DFT results

| formula | symmetry | case | functional | remark | ionisation energy [eV] | experiment |
|---|---|---|---|---|---|---|
| Sn3S2Se4 | Cm | sheet, 2 layers | r2SCAN+D3(BJ) | doubtful | 6.16 | - |
| Ga3Se2Te | - | nanosheet | revPBE+D3(BJ) | - | 5.43 | - |
| MoSSe | Pnma | sheet, 3 layers | rVV10 | - | 5.30 | - |
| rock-salt NaCl | Fm-3m | (110) surface, 10.1 Å film | PBE+rVV10L | - | 6.23 | NaCl (Fm-3m): ionisation energy = 8.54 eV (photoelectric threshold) |
| LaYO3 | C2/m | (001) surface, 17.2 Å film | HSE06 hybrid DFT | - | 5.85 | - |
| NbO5V | Pmn21, #31 | (100) surface, d_slab = 5.6 Å | LAK | - | 7.72 | - |
| InSe | R3m, #160 | nanosheet, layer count 2 | optB88-vdW | - | 5.81 | - |
| GeS6Se2SiSn2 | - | nanosheet | DFT (PBE) | - | 6.25 | - |
| AlAs3GaIn | P3m1, #156 | (11-20) surface, d_slab = 8.2 Å | HSE06@PBE | - | 5.47 | - |
| BaCaS2 | R-3m, #166 | (11-20) surface, d_slab = 4.2 Å | HSE06@PBE | - | 5.12 | - |
| beta-GaSe | - | nanosheet, layer count 2 | r2SCAN meta-GGA | - | 5.72 | GaSe (P-6m2): ionisation energy = 5.4 eV (ultraviolet photoemission in ultrahigh vacuum) |
| As2Ga3P | Imm2, #44 | (100) surface, d_slab = 7.9 Å | HSE03 | - | 5.39 | - |
| MoSTe3W | Cm, #8 | nanosheet, layer count 2 | DFT-LDA | doubtful | 5.33 | - |
| hexagonal diamond (C) | - | (0001) surface, 8.3 Å slab, dangling bonds saturated with H | PBE+D3(BJ) | - | 3.39 | - |
| cubic BN | - | (110) surface, d_slab = 5.1 Å | RPBE | - | 6.34 | - |
| α-quartz O2Si | - | (0001) surface, d_slab = 16.4 Å | SCAN | - | 8.74 | O2Si (amorphous): ionisation energy = 9.4 eV |
| BaMoS4 | I41/a, #88 | (001) surface, d_slab = 16.2 Å | r2SCAN meta-GGA | - | 6.02 | - |
| Sc2AlN3 | Cmc21 | (100) surface, 5.3 Å film | DFT (PBE) | - | 2.47 | - |
| CdSn2O3 | C2/m | (100) surface, 9.1 Å film | vdW-DF-C09 | - | 4.45 | - |
| HfO2 | P42/nmc | (100) surface, 9.0 Å film | SCAN | - | 5.35 | - |
| InN2Sc | Pmmn, #59 | (010) surface, d_slab = 6.9 Å | r2SCAN meta-GGA | - | 4.22 | - |
| MoS2 | - | Fe dopant on a Mo site in a sheet, doped with 25% iron | rSCAN | - | 5.36 | - |
| Br5Mg4P | P-62m, #189 | (10-10) surface, d_slab = 20.4 Å | r2SCAN meta-GGA | - | 5.67 | - |
| InSb3Se2Te4 | Cm, #8 | (010) surface, d_slab = 4.2 Å | DFT (PBE) | - | 5.06 | - |
| GaInSe2 | P63mc, #186 | nanosheet, layer count 2 | PBE+D3(BJ) | doubtful | 5.77 | - |
| Zn2NCl | R3m | sheet, 2 layers | HSE06 hybrid DFT | doubtful | 4.05 | - |
| Ge2Si | C2/c, #15 | (001) surface, 6.5 Å slab, dangling bonds saturated with H | r2SCAN meta-GGA | - | 4.83 | - |
| wurtzite AlSb | P63mc | (11-20) surface, 4.4 Å film | DFT (PBEsol) | - | 5.37 | AlSb (phase not stated): ionisation energy = 5.22 eV (photothreshold) |
| HfSSe5SnZr | - | nanosheet | optB88-vdW | - | 6.02 | - |
| Ga2STe | - | nanosheet | HSE06@PBE | doubtful | 5.71 | - |
| tetragonal O2Zr | - | (100) surface, d_slab = 10.7 Å | DFT-LDA | - | 5.95 | - |
| cerussite (CO3Pb) | Pnma, #62 | (010) surface, d_slab = 7.9 Å | HSE06@PBE | - | 8.11 | - |